Computed values

| Compound | Symmetry | System | Theory | Remark | Calculated lowest direct band-gap energy E_dir [eV] | experiment |
|---|---|---|---|---|---|---|
| GeSi6C7 | R3m | -0.5% uniaxial strain along [11-20] | HSE06+D3(BJ) | - | 4.084 | - |
| W₂MoO₉ | Cmmm | - | PW91 | - | 0.935 | - |
| NaHgHBr₂ | Pmmm | at 5 GPa | vdW-DF | - | 0.957 | - |
| CsPbCl2Br | P4/mmm | +2.4% biaxial strain in the (100) plane | LDA | - | 1.772 | unstrained CsPbCl2Br (alloy, Pnma): band gap = 2.88 eV |
| HfF₂I₂ | Cmmm | - | HSE06@PBE | - | 2.939 | - |
| CuInPI | I212121 | +1.5% shear strain between [010] and [001] | GGA-PBE | - | 0.278 | - |
| Ga2PAs | Cm | - | HSE06@PBE | - | 1.684 | GaP0.5As0.5 (alloy, F-43m): smallest direct gap = 2.04 eV (polycrystal, 1e+17 carriers per cm³, 300 K, electroreflectance) |
| marcasite-type FeP2 | Pnnm | - | r²SCAN | - | 0.882 | - |
| LiAlSn2O6 | R3 | -1.2% biaxial strain in the (0001) plane | HSE06@PBE | - | 4.521 | - |
| ordered Na₀.₅Li₀.₅S | P6₃/mmc | - | HSE | - | 2.021 | - |
| In2GaAlO6 | R3 | +1.5% biaxial strain in the (11-20) plane | HSE06@PBE | - | 3.638 | - |
| InGa₂P₃ | I4̄m2 | under +2.25% shear between [100] and [001] | GLLB-SC | - | 2.121 | - |
| HfGeO₄ | P4̄2₁m | - | AM05 | - | 2.165 | - |
| TlBiBr₄ | Cmmm | - | GW (G₀W₀@PBE) | - | 2.251 | - |
| ordered Mg₀.₅Zn₀.₅O | P6̄m2 | -1.5% biaxial strain parallel to (101̄0), zero out-of-plane strain | r²SCAN | - | 2.624 | Mg0.5Zn0.5O (alloy, P63mc): band gap = 4.5 eV (film) |
| vacancy-ordered double perovskite Cs2SnCl6 | Fm-3m | at 1 GPa | LDA | - | 2.323 | Cs2SnCl6 (cubic vacancy-ordered double perovskite, Fm-3m) at ambient pressure: optical gap = 3.97 eV (powder, UV-visible reflectance/absorption) |
| Ba₂HgZnO₄ | P2 | - | HSE06@PBE | - | 3.001 | - |
| NaCl-type SrTe | - | biaxial ε_∥ = -1.6%, (001) plane | PBEsol+SOC | - | 1.975 | unstrained SrTe (Fm-3m): smallest direct gap = 3.6 eV (optical spectroscopy) |
| ordered CdS₀.₇₅Se₀.₂₅ | P4̄3m | - | LDA+SOC | - | 0.523 | - |
| dolomite-type SrB2SnO6 | R-3 | +2% biaxial strain in the (0001) plane | HSE06@PBE | - | 5.685 | - |
| InAl2As2Sb | Imm2 | -3% uniaxial strain along [001] | HSE | - | 1.177 | - |
| TiSiO₄ | Cmmm | biaxial ε_∥ = -1%, (001) plane | r²SCAN | - | 1.506 | - |
| InGa₄AlN₆ | Cm | under uniaxial strain of +2% in the [100] direction | PW91 | - | 1.662 | - |
| GaAl₂N₃ | P6₃mc | - | HSE | - | 4.738 | GaAl2N3 (alloy, P63mc): band gap = 4.87 eV (film, optical transmittance and reflectance) |
| cubic perovskite LaAlO₃ | - | biaxial ε_∥ = -1%, (111) plane | HSE03 | - | 4.720 | unstrained LaAlO3 (R-3c): band gap = 5.6 eV (single crystal, optical measurement) |
| InGa3Te2Se2 | P3m1 | +1% uniaxial strain along [0001] | HSE06@PBE | doubtful: the step to a band edge, which was taken from another method's bands, may not hold here | 0.310 | - |
| Li2MgTa2O7 | I4/mmm | - | GGA-PBE | - | 2.726 | - |
| Na₂TaNbO₆ | R3 | at 4 GPa | GGA-PBEsol | - | 2.769 | - |
| BaSrNBr | R3m | under uniaxial strain of +2.4% in the [0001] direction | HSE06@PBE | - | 2.690 | - |
| ordered Ga₁.₅Al₀.₅O₃ | Cm | at 7.5 GPa | rVV10 | - | 2.667 | Ga1.5Al0.5O3 (alloy, monoclinic beta, C2/m): band gap = 5.15 eV (film, XPS energy loss onset) |
| SnHfSiO₆ | P2 | +2% biaxial strain parallel to (001), zero out-of-plane strain | GGA-PBEsol | - | 3.154 | - |
| ordered In₀.₅Ga₀.₅As | P3m1 | -1.5% biaxial strain parallel to (0001), zero out-of-plane strain | r2SCANh | - | 0.400 | unstrained In0.5Ga0.5As (alloy, F-43m): band gap = 0.75 eV |